DFT results

crystal  symmetry  system  observed  functional  result
Ga5Al3TeSe7  P3m1  -  -  r²SCAN+D3(BJ)  lattice constant a 3.792 Å; lattice constant c 32.63 Å; density 4.537 g/cm³; mean distance to the nearest neighbour 2.462 Å; shortest distance from Se to its first shell of neighbours 2.454 Å; longest distance from Se to its first shell of neighbours 2.467 Å
In$_{3}$Al$_{2}$P$_{4}$Sb  R3m  +3% biaxial strain in the (0001) plane  -  r2SCAN  lattice constant a 4.255 Å; lattice constant c 50.39 Å; density 4.061 g/cm³; mean distance to the nearest neighbour 2.523 Å; shortest distance from Sb to its first shell of neighbours 2.649 Å; longest distance from Sb to its first shell of neighbours 2.729 Å
4H-SiC  P63mc  +0.8% uniaxial strain along [11-20]  unstrained SiC (4H, P63mc): a = 3.081, c = 10.085 Å, density = 3.211 g/cm³  r2SCAN  lattice constant a 3.079 Å; lattice constant c 10.07 Å; density 3.206 g/cm³; mean distance to the nearest neighbour 1.885 Å; shortest distance from Si to its first shell of neighbours 1.883 Å; longest distance from Si to its first shell of neighbours 1.895 Å
triclinic La$_{2}$W$_{2}$O$_{9}$  -  -  a = 7.249, b = 7.288, c = 7.043 Å (neutron powder diffraction, on the paper's own axes)  PBEsol  lattice constant a 6.986 Å; lattice constant b 7.243 Å; lattice constant c 7.306 Å; density 7.581 g/cm³; mean distance to the nearest neighbour 1.940 Å
SrPt2B2C  I4/mmm  -  -  r2SCAN  lattice constant a 3.911 Å; lattice constant c 10.55 Å; density 10.52 g/cm³; mean distance to the nearest neighbour 1.955 Å
Sc$_{2}$AuAg$_{3}$  P4mm  -  -  r2SCAN  lattice constant a 3.537 Å; lattice constant c 8.862 Å; density 9.142 g/cm³; mean distance to the nearest neighbour 2.872 Å
Rh$_{2}$Sn$_{3}$Pb  Fmm2  at 3 GPa  -  r2SCAN  lattice constant a 5.726 Å; lattice constant b 9.201 Å; lattice constant c 9.032 Å; density 10.73 g/cm³; mean distance to the nearest neighbour 2.786 Å; shortest distance from Sn to its first shell of neighbours 2.769 Å
Ba$_{3}$SiO  Imma  -  -  r2SCAN  lattice constant a 7.564 Å; lattice constant b 10.78 Å; lattice constant c 7.573 Å; density 4.908 g/cm³; mean distance to the nearest neighbour 2.834 Å